DFT results

Calculations on substitutional zinc on the iron site (Zn_Fe) (site 2 of 2) in C14 Laves phase Fe2Ta (dopant: Zn, 4.17%) with PBEsol (remark: doubtful) yield a N(E) within ~0.4 eV of EF of 1.238 states/eV per atom, a spin polarisation in the vicinity of the Fermi level of 2.55 %, a net μ_spin per cell of 8.94 Bohr magnetons and a largest local magnetic moment (spin contribution) of 1.005 Bohr magnetons.

Calculations on substitutional indium on the lead site (In_Pb) in Pb2Ag5O6 in P-31m, No. 162 (1 out of 4) with r²SCAN+SOC yield a N(E) within ~0.4 eV of EF of 0.061 states/eV per atom.

With PBE+D3(BJ), we obtain for θ-aluminum(III) oxide a theoretical direct band gap of 4.760 eV. In the lab, Al2O3 (R-3c) shows a band gap of 9.57 eV (at an unstated temperature, by vacuum ultraviolet spectroscopy).

Calculations on neutral lead on the barium site (Pb_Ba) in TiPbBa2O6 in P4mm, No. 99 (40-atom supercell, elemental reference states) with PBE yield a defect formation enthalpy ΔHf of 3.99 eV.

With LAK, we obtain for the (010) surface of Ir2Se3 in Pbcn (12.6 Å film) (remark: doubtful: it includes the strain energy of another functional's geometry) a γ_surf of 0.94 J/m2.

With PBE, we obtain for a (1 1 0) slab of ordered Zr0.5Ti0.5N in P4/mmm, No. 123 (t_film = 4.4 Å) a N(E) within ~0.2 eV of EF of 0.538 states/eV per atom.

Calculations on KCl (muriate of potash) with LDA yield a cell volume per atom of 27.8 Å^3/atom. Experimentally, it has a volume of 30.94 Å³/atom (diffraction).

Calculations on Sr2Ca2Al6O13 in Fmm2 with PBEsol yield a theoretical density of 2.923 g/cm³, an average nearest-neighbor distance of 1.880 Å, a unit cell dimension a of 12.51 Å, a unit-cell edge length b of 12.72 Å, a unit-cell edge length c of 8.935 Å and a mean separation ⟨d⟩ between calcium and its 4 closest neighbors of 2.285 Å.

With r²SCAN, we obtain for a neutral Ge-on-Si antisite (site 3 of 8) in SnGe3Si8 in P3m1 (36-atom cell, from the pure elements) (remark: doubtful: it includes the strain energy of another functional's geometry) a defect formation enthalpy ΔHf of -0.07 eV.

Calculations on substitutional antimony on the tellurium site (Sb_Te) (site 5 of 5) in Hg6CdSe2Te5 in R3m, No. 160 (dopant: Sb, 6.67%) with PBE (remark: doubtful) yield a net μ_spin per cell of 0.473 Bohr magnetons and a largest local magnetic moment (spin contribution) of 0.038 Bohr magnetons.

Calculations on a neutral vacant gallium site (Va_Ga) in ordered In0.75Ga0.25As in P-43m, No. 215 (32-atom supercell, elemental reference states) with PBE+D3 (remark: doubtful: it includes the strain energy of another functional's geometry) yield a defect formation enthalpy ΔHf of 3.41 eV.

With PBEsol, we obtain for Cd5ZnS2Se4 in R3, No. 146 a harmonic average of the effective mass of holes over crystal directions of 0.211 m_0 and an enthalpy of mixing ΔH_mix from the R3 end members Cd3SSe2 and Zn3SSe2 of 1.187 meV per atom.

With PBE, we obtain for ordered PbHf0.25Zr0.25Ti0.5O3 in Imm2, No. 44 a mean separation ⟨d⟩ between hafnium and its 5 closest neighbors of 2.052 Å.

With PBEsol+D3(BJ), we obtain for beta-Ge3N4 in P63/m (remark: doubtful: it includes the strain energy of another functional's geometry) a formation energy of -0.28 eV atom⁻¹. In the lab, Ge3N4 (phase not stated) shows a formation enthalpy of -15.7 kcal/mol (298 K).

Calculations on VSnS4 in P2/m with PBE+D3(BJ) yield a formation energy of -0.66 eV atom⁻¹.

Calculations on a (10-10) slab of Al2Ti4CN in P-3m1, No. 164 (t_film = 7.9 Å) with PBE yield a N(E) within ~0.2 eV of EF of 0.747 states/eV per atom.

Calculations on the (11-20) surface of Zn2SSe in P3m1 (7.9 Å film) with HSE06@PBE yield a theoretical direct band gap of 3.320 eV.

Calculations on a neutral vacant zinc site (Va_Zn) (site 4 of 4) in Zn2MgO3 in P3m1, No. 156 (36-atom supercell, elemental reference states) with PBEsol yield a defect formation enthalpy ΔHf of 5.52 eV.

Calculations on CdCr2S4 (cadmium thiochromite) in I4_1/amd, No. 141 with LAK yield a theoretical largest Eg near the Fermi energy of 1.609 eV and a theoretical energy of the lowest unoccupied state relative to the highest occupied state of 1.609 eV. As measured, CdCr2S4 (spinel, Fd-3m) has an optical gap of 1.6 eV (298 K).

With LDA, we obtain for a (1 0 0) slab of RuTaO4 in Cmmm, No. 65 (t_film = 6.4 Å) a N(E) within ~0.2 eV of EF of 0.798 states/eV per atom.

With RPBE, we obtain for substitutional oxygen on the fluorine site (O_F) in MgF2 (magnesium difluoride) in P3_121, No. 152 (dopant: O, 16.7%) a theoretical largest Eg near the Fermi energy of 3.722 eV and a theoretical energy of the lowest unoccupied state relative to the highest occupied state of 0.860 eV. When undoped MgF2 (P42/mnm) is measured, the band gap is 12.2 eV.

Calculations on ordered ScIn0.5Ga0.5O3 in R3, No. 146 with PBE yield a theoretical largest Eg near the Fermi energy of 3.289 eV and a theoretical energy of the lowest unoccupied state relative to the highest occupied state of 3.289 eV.

Calculations on rock-salt cadmium monosulfide with PBEsol yield a polycrystalline P-wave velocity of 4.698 km/s, a polycrystalline shear wave velocity of 2.494 km/s and a θD from the mean sound velocity of 307.5 K. When CdS (hexagonal, class 6mm, P63mc) is measured, the transverse speed of sound is 1.8 km/s (piezoelectrically stiffened shear mode v4D). When CdS (wurtzite, P63mc) is measured, the longitudinal speed of sound is 4.24 km/s and the Debye temperature is 219.32 K (from elastic constants).

Calculations on the (11-20) surface of CuSi2P3 in P3m1 (5.6 Å film) with PET-MAD-S 1.6 (machine-learned potential) yield a γ_surf of 0.58 J/m2.

With PBEsol, we obtain for a (1 0 0) slab of tetragonal tungstia in P4/ncc, No. 130 (t_film = 5.3 Å) a γ_surf of 0.93 J/m2.

With PBEsol, we obtain for neutral carbon in an interstitial position (C_i) in AuPd in R-3m, No. 166 (+0.75% biaxial strain in the (0001) plane (cubic {111}), 32-atom supercell) (remark: doubtful: the average over energy may be far from the value at the Fermi level itself, and can even change the other way) a N(E) within ~0.4 eV of EF of 0.549 states/eV per atom.

With PBE+D3(BJ), we obtain for substitutional arsenic on the tellurium site (As_Te) (next to 1 Bi and 2 Sb) in BiSbTe3 in Cm, No. 8 (dopant: As, 5.56%) a N(E) within ~0.4 eV of EF of 0.237 states/eV per atom.

Calculations on a thin (11-20)-oriented layer of CdGeN2 (cadmium germanium nitride) (approximately 8 Å thick, indexed in the ordered unit cell, with Zn on the outermost Cd sites) with HSEsol (remark: doubtful: the step to a band edge, which was taken from another method's bands, may not hold here) yield an ionization energy of 5.92 eV.

Calculations on a (0 1 0) slab of NiFeB2 in P2_1/m, No. 11 (t_film = 6.0 Å) with PBE (remark: doubtful) yield a N(E) within ~0.2 eV of EF of 0.473 states/eV per atom.

With LDA, we obtain for PtSnS4 in P2/m, No. 10 (remark: doubtful: it includes the strain energy of another functional's geometry) a formation energy of -0.55 eV atom⁻¹.

Calculations on ordered Mg0.5Zn0.5Br0.75Cl1.25 in P1, No. 1 with PET-OMat-S+D3(BJ) (machine-learned potential) yield a shear modulus (VRH average) of 12.15 GPa, an aggregate Young's modulus Y (VRH) of 31.09 GPa, a maximum phonon frequency at Γ (simulation cell) of 321.4 1/cm, an enthalpy of mixing ΔH_mix from the C2/m end members MgZnCl4 and MgZnBr4 of 7.272 meV per atom and a Hill-averaged Poisson ratio of 0.279.

With RPBE, we obtain for neutral sulfur on the selenium site (S_Se) in CrLiSSe in R3m, No. 160 (28-atom supercell, elemental reference states) (remark: doubtful: it includes the strain energy of another functional's geometry) a defect formation enthalpy ΔHf of -0.39 eV.